DFT results

| crystal | space group | system | experiment | theory | remark | result |
|---|---|---|---|---|---|---|
| HgZnSnS4 | I-4 | uniaxial strain ∥ [110]: -1.5% | - | HSE06@PBE | - | computed band gap 2.2 eV |
| HfWCN | P4/mmm | - | - | PET-MAD-S 1.6 (machine-learned potential) | - | shear modulus (Hill average) 119.6 GPa; Young's modulus (Hill average) 312.4 GPa; elastic constant C11 485.9 GPa; elastic constant C12 289.4 GPa; elastic constant C13 93.25 GPa; elastic constant C33 506.5 GPa |
| ScAlN2 | P3m1 | on the lattice of InAlN2 | - | GW (G0W0@PBE) | - | computed smallest direct gap 4.448 eV |
| CdGa2S4 (cadmium thiogallate) | Fd-3m | uniaxial strain ∥ [001]: -1.2% | unstrained CdGa2S4 (defect chalcopyrite, I-4): density 4.03 g/cm³ | r2SCAN | - | density 4.468 g/cm³; mean distance to the nearest neighbour 2.461 Å; shortest distance from S to its first shell of neighbours 2.455 Å; longest distance from S to its first shell of neighbours 2.499 Å; mean transverse strain 0.532 % |
| Eu2AgCuSb2 | P-6m2 | - | - | PBEsol | - | volume 24 Å³ per atom |
| Au2Bi | Fd-3m | at 1.5 GPa | - | PBE | without LO-TO splitting | highest zone-center phonon frequency 178 cm⁻¹ |
| K2Sr3La2O7 | Immm | - | - | optB88-vdW | - | computed band gap 2.2 eV |
| MoAl3 | P4/mmm | - | MoAl3 (Cm): volume 15.11 Å³/atom (diffraction) | PET-OMat-S (machine-learned potential) | - | volume 16 Å³ per atom |
| C15 NbCo2 | Fd-3m | +3% isotropic strain within the (001) plane | unstrained NbCo2 (MgCu2 type, Fd-3m): band gap 0 eV (a metal, no gap) | PBE | - | computed band gap 0.0 eV |
| NiCoIn | P63/mmc | at 16 GPa | - | MACE-MPA-0 (machine-learned potential) | - | volume 13 Å³ per atom |
| D0a Cu3Al | - | - | - | r2SCAN | - | longest distance from Al to its first shell of neighbours 2.587 Å |
| ordered MoSSe0.5Te0.5 | P3m1 | +1% isotropic strain within the (0001) plane | - | rVV10 | - | volume 21 Å³ per atom |
| TaMoSe2Te2 | P3m1 | - | - | LDA | - | density of states within about 0.2 eV of the Fermi level 0.520 states/eV per atom |
| HfZr2SnS8 | I-4 | under 2 GPa | - | PBEsol | - | lattice constant a 6.119 Å; lattice constant c 12.75 Å; density 5.121 g/cm³; mean distance to the nearest neighbour 2.469 Å; shortest distance from Sn to its first shell of neighbours 2.408 Å; longest distance from Sn to its first shell of neighbours 2.408 Å |
| Zr5Al2C3 | R-3m | (0001) in-plane biaxial strain of +1%, no out-of-plane cell relaxation | - | LDA | - | density of states within about 0.2 eV of the Fermi level 0.283 states/eV per atom |
| AgCu3Ru2S6 | C2/m | - | - | PET-OMAD-S (machine-learned potential) | - | formation energy -0.1 eV per atom |
| SnZnS2 | P-6m2 | - | - | HSE06@PBE | - | computed band gap 1.2 eV |
| Ge2SbScSe5 | - | 2D form, in-plane strain: +2%, biaxial | - | WC | doubtful | ionization potential 5.3 eV |
| ordered In0.25Ga0.75P0.75As0.25 | Cm | - | - | PBEsol | - | shortest distance from Ga to its first shell of neighbours 2.344 Å; longest distance from Ga to its first shell of neighbours 2.463 Å |
| BaCaLuAsO6 | P42/mmc | - | - | MACE-MPA-0 (machine-learned potential) | - | formation energy -2.7 eV per atom |
| TaWMo2Se8 | Cm | uniaxial strain ∥ [010]: +1.5% | - | r²SCAN+rVV10 | - | volume 21 Å³ per atom |
| Ba2AlTaO6 (barium aluminum tantalate) | P4/mmm | - | - | PBEsol | - | elastic Debye temperature 550.4 K |
| BiSbS3 | Immm | under 6 GPa | - | r2SCAN | - | density of states within about 0.2 eV of the Fermi level 0.270 states/eV per atom |
| Ga2YBN4 | Cm | - | - | PBEsol | - | mean distance from the Y site to its 4 nearest neighbours 2.142 Å |
| pyrochlore cadmium pyrotantalate | - | +1.5% isotropic strain within the (001) plane | - | PBEsol | - | density 8.123 g/cm³; mean distance to the nearest neighbour 2.054 Å; shortest distance from O to its first shell of neighbours 1.970 Å; longest distance from O to its first shell of neighbours 2.264 Å; strain normal to the (001) plane -1.223 % |
| SnPbSe2 | R-3m | - | - | PET-MAD-S 1.6 (machine-learned potential) | - | volume 29 Å³ per atom |
| Sr2PtSeO6 | C2/m | - | - | r2SCAN | - | volume 15 Å³ per atom |
| Na3BiSe3 | P2_13 | under 0.5 GPa | - | r2SCAN | - | volume 25 Å³ per atom |
| ordered Mg0.5Zn0.5O | Pmn2_1 | uniaxial strain ∥ [010]: +2% | Mg0.5Zn0.5O (alloy, P63mc): band gap 4.5 eV (film) | mBJ | - | computed smallest direct gap 3.461 eV |
| TlSe-type KInS2 | - | - | - | MACE-MPA-0 (machine-learned potential) | without LO-TO splitting | highest zone-center phonon frequency 322 cm⁻¹ |
| CrN (chromium nitride) | I4/mmm | +2.25% shear, axes [110] and [001] | - | r2SCAN | doubtful | density of states within about 0.4 eV of the Fermi level 0.102 states/eV per atom |
| Au5HCl4 | I4/mmm | at 4.5 GPa | - | r²SCAN+D3(BJ) | - | change in volume -13.72 % |